Calculated properties

WB2 in Pmmn was studied in HSE06, where its theoretical E_g equals 0.00 eV. In the lab, WB2 (P63/mmc) shows a band gap of 0 eV (metallic, no gap).

Within HSE06, NbCr2C2N in Amm2 (keeping the NbW2C2N lattice) (remark: without LO-TO splitting) is found to have a top zone-centre optical mode of 573 cm-1.